When HfLaMg6 in No. 123 is calculated with DFT (r2SCAN), the resistivity from phonons at 300 K (in the basal plane) is 30.64 μΩ cm, the resistivity from phonons at 300 K (along c) is 26.97 μΩ cm, the electron-phonon coupling constant λ is 0.334 and the electrons' mean free path at 300 K is 6.939 nm.
When RuO2 in P42/mnm is calculated with DFT (PBEsol), the resistivity from phonons at 300 K (in the basal plane) is 38.56 μΩ cm, the resistivity from phonons at 300 K (along c) is 40.30 μΩ cm, the electron-phonon coupling constant λ is 0.899 and the electrons' mean free path at 300 K is 4.355 nm. In the lab, it shows a resistivity of 28 μΩ cm (295 K) and a resistivity of 36 μΩ cm (along c, 295 K, AC four-probe).
When ScIn in No. 123 is calculated with DFT (PBEsol), the resistivity from phonons at 300 K (in the basal plane) is 21.12 μΩ cm, the resistivity from phonons at 300 K (along c) is 21.14 μΩ cm, the electron-phonon coupling constant λ is 0.197 and the electrons' mean free path at 300 K is 7.417 nm.
We ran DFT (PBEsol) on AgSr2 in No. 139 and found that its resistivity from phonons at 300 K (in the basal plane) is 21.92 μΩ cm, its resistivity from phonons at 300 K (along c) is 19.41 μΩ cm, its electron-phonon coupling constant λ is 0.284 and its electrons' mean free path at 300 K is 9.041 nm.
When Pt2Zr2Ca in No. 139 is calculated with DFT (r2SCAN), the resistivity from phonons at 300 K (in the basal plane) is 24.26 μΩ cm, the resistivity from phonons at 300 K (along c) is 14.86 μΩ cm, the electron-phonon coupling constant λ is 0.206 and the electrons' mean free path at 300 K is 12.53 nm.
When PtVHf2 in No. 123 is calculated with DFT (r2SCAN), the resistivity from phonons at 300 K (in the basal plane) is 29.75 μΩ cm, the resistivity from phonons at 300 K (along c) is 50.46 μΩ cm, the electron-phonon coupling constant λ is 0.781 and the electrons' mean free path at 300 K is 2.831 nm.
We ran DFT (r2SCAN) on TiZrNSe in No. 160 (constrained to the ZrTiCSe lattice) and found that its resistivity from phonons at 300 K (in the basal plane) is 43.22 μΩ cm, its resistivity from phonons at 300 K (along c) is 52.67 μΩ cm, its electron-phonon coupling constant λ is 0.747 and its electrons' mean free path at 300 K is 2.918 nm.
We ran DFT (r2SCAN) on Zr2Nb2Pd in I4/mmm and found that its resistivity from phonons at 300 K (in the basal plane) is 25.57 μΩ cm, its resistivity from phonons at 300 K (along c) is 40.70 μΩ cm, its electron-phonon coupling constant λ is 0.601 and its electrons' mean free path at 300 K is 3.900 nm.
When AlLu2CaO in No. 123 (constrained to the CaY2AlO lattice) is calculated with DFT (PBEsol), the resistivity from phonons at 300 K (in the basal plane) is 34.85 μΩ cm, the resistivity from phonons at 300 K (along c) is 39.02 μΩ cm, the electron-phonon coupling constant λ is 0.435 and the electrons' mean free path at 300 K is 6.133 nm.
When Ga3AgSr2 in No. 187 is calculated with DFT (r2SCAN), the resistivity from phonons at 300 K (in the basal plane) is 46.28 μΩ cm, the resistivity from phonons at 300 K (along c) is 65.00 μΩ cm, the electron-phonon coupling constant λ is 0.796 and the electrons' mean free path at 300 K is 2.776 nm.
We ran DFT (r2SCAN) on RuWNb2C4 in No. 156 and found that its resistivity from phonons at 300 K (in the basal plane) is 25.53 μΩ cm, its resistivity from phonons at 300 K (along c) is 208.1 μΩ cm, its electron-phonon coupling constant λ is 0.472 and its electrons' mean free path at 300 K is 4.407 nm.
When HfNb3Ta2C6 in No. 156 (constrained to the Ta2Nb3VC6 lattice) is calculated with DFT (PBEsol), the resistivity from phonons at 300 K (in the basal plane) is 17.55 μΩ cm, the resistivity from phonons at 300 K (along c) is 19.75 μΩ cm, the electron-phonon coupling constant λ is 0.611 and the electrons' mean free path at 300 K is 5.442 nm.
When Ta2TiSb in No. 131 (constrained to the TiV2Sb lattice) is calculated with DFT (PBEsol), the resistivity from phonons at 300 K (in the basal plane) is 64.86 μΩ cm, the resistivity from phonons at 300 K (along c) is 47.32 μΩ cm, the electron-phonon coupling constant λ is 0.762 and the electrons' mean free path at 300 K is 2.079 nm.
When CuPdBa2Sb2 in No. 187 is calculated with DFT (r2SCAN) (remark: doubtful), the resistivity from phonons at 300 K (in the basal plane) is 17.93 μΩ cm and the electron-phonon coupling constant λ is 0.231.
We ran DFT (PBEsol) on Rh2MgSrGe2 in No. 164 (constrained to the CaMgRh2Ge2 lattice) and found that its resistivity from phonons at 300 K (in the basal plane) is 13.07 μΩ cm, its resistivity from phonons at 300 K (along c) is 45.67 μΩ cm, its electron-phonon coupling constant λ is 0.355 and its electrons' mean free path at 300 K is 8.280 nm.
We ran DFT (r2SCAN) on LaB2C2 in No. 140 and found that its resistivity from phonons at 300 K (in the basal plane) is 11.83 μΩ cm, its resistivity from phonons at 300 K (along c) is 21.87 μΩ cm, its electron-phonon coupling constant λ is 0.323 and its electrons' mean free path at 300 K is 13.73 nm.